First-principles data

GaAl₃N₃Bi (P3m1, No. 156) by rVV10 → DOS near E_F (about ±0.2 eV) 0.169 states/eV per atom, second-order elastic constant C11 234.2 GPa, second-order elastic constant C12 82.42 GPa, second-order elastic constant C13 16.84 GPa, second-order elastic constant C33 88.15 GPa, second-order elastic constant C44 -10.80 GPa
Ti₂CN (Pmma, No. 51) by r²SCAN → DOS near E_F (about ±0.2 eV) 0.419 states/eV per atom
ZrSe₂ (zirconium diselenide) (C2/m, No. 12), with the lattice vectors of ZrS₂ by LDA → DOS near E_F (about ±0.2 eV) 0.160 states/eV per atom
TiRuPtCu (Pmmm, No. 47) by WC → DOS near E_F (about ±0.2 eV) 0.957 states/eV per atom, average v_F 2.580 10⁵ m/s
Sc₂NbAlC (P4/mmm, No. 123) by rev-vdW-DF2 → DOS near E_F (about ±0.2 eV) 0.592 states/eV per atom
CaNiN (calcium nickel nitride) (P4₂/mmc, No. 131) by r²SCAN → DOS near E_F (about ±0.2 eV) 0.450 states/eV per atom
LuAu₄Sn (P6/mmm, No. 191) by r²SCAN → DOS near E_F (about ±0.2 eV) 0.370 states/eV per atom
LaAg₄Zn₂ (I4/mmm, No. 139) by r²SCAN → DOS near E_F (about ±0.2 eV) 0.466 states/eV per atom
Hf₄Si₂CN (P3̄m1, No. 164) by LDA → DOS near E_F (about ±0.2 eV) 0.348 states/eV per atom
NiAu2Zn (I-4m2) by r²SCAN → DOS near E_F (about ±0.2 eV) 0.354 states/eV per atom, average v_F 7.525 10⁵ m/s, polarization-averaged intraband plasma energy 6.139 eV, intraband plasma energy for polarisation parallel to the basal plane 5.323 eV, Drude plasma energy ħω_p along the c axis 7.509 eV, direction-averaged ρλ 10.69 10⁻¹⁶ Ω m²
B2 CoGa (Pm3̄m, No. 221), (111)-plane biaxial strain: +3%, cell clamped out of plane by r²SCAN-L → DOS near E_F (about ±0.2 eV) 0.759 states/eV per atom, average v_F 2.411 10⁵ m/s, strain energy per atom 24.79 meV/atom, average in-plane normal stress (+ tensile, − compressive) 11.82 GPa
GeHf₂Te₃ (P3̄m1, No. 164) by r²SCAN → DOS near E_F (about ±0.2 eV) 0.646 states/eV per atom
Cu₂SiSe₃ (Imm2, No. 44) by OFR2 → DOS near E_F (about ±0.2 eV) 0.099 states/eV per atom
WRuIr₂ (Cmcm, No. 63) by HSE06 → DOS near E_F (about ±0.2 eV) 0.314 states/eV per atom
CuAu₂ (C2/m, No. 12) by PBEsol → DOS near E_F (about ±0.2 eV) 0.273 states/eV per atom
Sc₄Ir₂Pt (R3̄m, No. 166) by HSE06 → DOS near E_F (about ±0.2 eV) 0.478 states/eV per atom
V6PdSb (Pm-3) by WC → DOS near E_F (about ±0.2 eV) 1.574 states/eV per atom, spin polarisation of the electronic states near the Fermi level -2.28 %, highest spin moment of any atom 0.265 μ_B
CoPtGeSi (Pmc2₁, No. 26) by r²SCAN → DOS near E_F (about ±0.2 eV) 0.194 states/eV per atom
TaH (tantalum monohydride) (Cccm, No. 66) by PBEsol → DOS near E_F (about ±0.2 eV) 0.235 states/eV per atom, average v_F 6.706 10⁵ m/s, polarization-averaged intraband plasma energy 5.911 eV, direction-averaged ρλ 11.49 10⁻¹⁶ Ω m²
Zr₂ZnIn (I4/mmm, No. 139) by PBEsol → DOS near E_F (about ±0.2 eV) 0.750 states/eV per atom, average v_F 4.286 10⁵ m/s, VRH shear modulus G 44.46 GPa, Young's modulus (Voigt–Reuss–Hill average) 117.2 GPa, second-order elastic constant C11 151.9 GPa, second-order elastic constant C12 76.90 GPa
Nb₃CoMo₄ (P4/mmm, No. 123) by LDA+SOC → DOS near E_F (about ±0.2 eV) 0.963 states/eV per atom, highest spin moment of any atom 0.868 μ_B, maximum absolute m_orb over all atomic sites 0.082 μ_B
NiIr₇ (Fm3̄m, No. 225) by LDA → DOS near E_F (about ±0.2 eV) 1.285 states/eV per atom, spin polarisation of the electronic states near the Fermi level 3.30 %, highest spin moment of any atom 0.642 μ_B
γ′-Ni3Al (Pm-3m), -0.8% biaxial strain in the (001) plane by MS0 → DOS near E_F (about ±0.2 eV) 0.375 states/eV per atom, average v_F 3.604 10⁵ m/s, spin polarisation of the electronic states near the Fermi level -49.84 %, highest spin moment of any atom 0.384 μ_B, strain energy per atom 1.584 meV/atom, average in-plane normal stress (+ tensile, − compressive) -2.799 GPa [lab value: unstrained Ni3Al (cubic Cu3Au type (L1_2), Pm-3m): ordered moment = 0.075 μB (for Ni, magnetisation)]
LiZrSe2 (P-3m1), +1.5% uniaxial strain along [0001] by TM → DOS near E_F (about ±0.2 eV) 0.393 states/eV per atom, average v_F 5.297 10⁵ m/s, strain energy per atom 1.084 meV/atom, longitudinal stress in uniaxial tension (+) or compression (−) 1.310 GPa
LaSc₃GaN₅ (R3m, No. 160), with the lattice vectors of YSc₃GaN₅ by PBEsol → DOS near E_F (about ±0.2 eV) 0.045 states/eV per atom
NbPdSi (I4mm, No. 107) by r²SCAN → DOS near E_F (about ±0.2 eV) 0.518 states/eV per atom, average v_F 3.832 10⁵ m/s, polarization-averaged intraband plasma energy 3.950 eV, intraband plasma energy for polarisation parallel to the basal plane 4.516 eV, Drude plasma energy ħω_p along the c axis 2.449 eV, direction-averaged ρλ 14.33 10⁻¹⁶ Ω m²
W₃Rh (Pm3̄m, No. 221) by MS0 → DOS near E_F (about ±0.2 eV) 0.928 states/eV per atom, average v_F 6.095 10⁵ m/s
MgY₃O (Pm3̄m, No. 221) by LDA (remark: doubtful) → DOS near E_F (about ±0.2 eV) 0.665 states/eV per atom
WAlO4 (Cmmm), +1.2% biaxial strain in the (010) plane by r²SCAN → DOS near E_F (about ±0.2 eV) 0.163 states/eV per atom, strain energy per atom 5.306 meV/atom, average in-plane normal stress (+ tensile, − compressive) 7.012 GPa
Ge₂RuNbO₆ (R3, No. 146) by vdW-DF-C09 → DOS near E_F (about ±0.2 eV) 0.530 states/eV per atom, highest spin moment of any atom 0.000 μ_B
CuGe₂Sb₃ (Imm2, No. 44) by LDA → DOS near E_F (about ±0.2 eV) 0.148 states/eV per atom
SrCaAu₂Zn (Imm2, No. 44) by LDA → DOS near E_F (about ±0.2 eV) 0.448 states/eV per atom